Computed values

Ag3Zn3Ge2 in Pmm2 was studied in r²SCAN, where its volume per atom equals 16.5 Å³/atom.
InBP2 in R3m (+2.4% biaxial strain in the (0001) plane) was studied in PBE, where its volume per atom equals 19.2 Å³/atom.
In3GaP4 in P-43m was studied in PBE, where its volume per atom equals 25.0 Å³/atom.
Ta2VO6 in P42/mnm was studied in PBE, where its volume per atom equals 11.7 Å³/atom. When it is measured, the volume is 11.05 Å³/atom (diffraction).
Fe3CoB4 in Pm (-1.5% uniaxial strain along [010]) was studied in PBE, where its volume per atom equals 7.9 Å³/atom.
cubic CsPbCl3 in Pm-3m was studied in PBEsol, where its volume per atom equals 35.5 Å³/atom. In experiments on it, the volume is 35.22 Å³/atom (diffraction).
Within PBEsol, YGa2InN4 in I-4m2 is found to have a volume per atom of 11.6 Å³/atom.
GeSi5 in I-4m2 (at 2 GPa) was studied in PET-OMAD-S (machine-learned potential), where its volume per atom equals 20.0 Å³/atom.
LiAuO2 in C2/c was studied in PBE+D4, where its volume per atom equals 13.0 Å³/atom.
Within MACE-MPA-0 (machine-learned potential), CdZn3S4 in P3m1 is found to have a volume per atom of 21.6 Å³/atom.
HfMoN2 in P-6m2 was studied in LDA, where its volume per atom equals 10.3 Å³/atom.
La2TiGaO6 in P4/mmm (at 5 GPa) was studied in PBEsol, where its volume per atom equals 11.5 Å³/atom.
hcp Sn was studied in GFN1-xTB (tight binding), where its volume per atom equals 20.0 Å³/atom. In experiments on Sn (I41/amd), the volume is 27.06 Å³/atom (298 K, diffraction).
Within CHGNet 0.3.0 (machine-learned potential), BaCaOSe in P4/mmm (at 1.5 GPa) is found to have a volume per atom of 24.8 Å³/atom.
Within optB88-vdW, W2SSe3 in P3m1 is found to have a volume per atom of 20.7 Å³/atom.
Within PBEsol+D3(BJ), InGa3Te2Se2 in P3m1 (+2% biaxial strain in the (0001) plane) is found to have a volume per atom of 27.2 Å³/atom.
Within PBEsol, Hf2ZrSnO8 in P1 (+0.8% uniaxial strain along [001]) is found to have a volume per atom of 11.6 Å³/atom.
Within PBE, PdSi in P213 is found to have a volume per atom of 14.5 Å³/atom. Measurements on PdSi (Pnma) find a volume of 14.51 Å³/atom (diffraction).
Within CHGNet 0.3.0 (machine-learned potential), AlScO3 in Pnma is found to have a volume per atom of 10.7 Å³/atom. Experiment gives AlScO3 (Pnma) a volume of 9.30 Å³/atom (283 K, diffraction).
CaZrNi4Ge4 in C2/m (-1% biaxial strain in the (100) plane) was studied in PET-OMat-S (machine-learned potential), where its volume per atom equals 15.6 Å³/atom.
Within PET-OMAD-S (machine-learned potential), GaHg in P213 is found to have a volume per atom of 21.4 Å³/atom.
Within PBE+D3(BJ), CdHgSe2 in P-4m2 (-0.5% biaxial strain in the (001) plane) is found to have a volume per atom of 29.1 Å³/atom.
Within PBEsol, B2 AuMg in Pm-3m is found to have a volume per atom of 17.3 Å³/atom. As measured, it has a volume of 17.48 Å³/atom (diffraction).
Within r²SCAN, MnCo3 in R-3m is found to have a volume per atom of 11.5 Å³/atom.
Mo2S2SeTe in P3m1 (-2.4% biaxial strain in the (0001) plane) was studied in PET-OMat-S+D3(BJ) (machine-learned potential), where its volume per atom equals 18.8 Å³/atom.
ScGaZnO4 in R3m was studied in SevenNet-0 (machine-learned potential), where its volume per atom equals 11.7 Å³/atom.
Within PBE, MnFe4B2P in I4/mcm is found to have a volume per atom of 9.6 Å³/atom.
Within PBE, InGaSb2 in P4/mmm is found to have a volume per atom of 26.1 Å³/atom.
TaTiRu2Co2 in Imm2 (-4.5% biaxial strain in the (010) plane) was studied in r²SCAN, where its volume per atom equals 13.1 Å³/atom.
Within PBEsol, PtNi3GeSi3 in Pm is found to have a volume per atom of 12.9 Å³/atom.
Within PET-OMAD-S (machine-learned potential), domeykite (Cu3As) is found to have a volume per atom of 13.4 Å³/atom. When it is measured, the volume is 13.91 Å³/atom (diffraction).
Ba2FeNbO6 in P4/mmm (+3% uniaxial strain along [100]) was studied in CHGNet 0.3.0 (machine-learned potential) (remark: not the ground state), where its volume per atom equals 14.2 Å³/atom.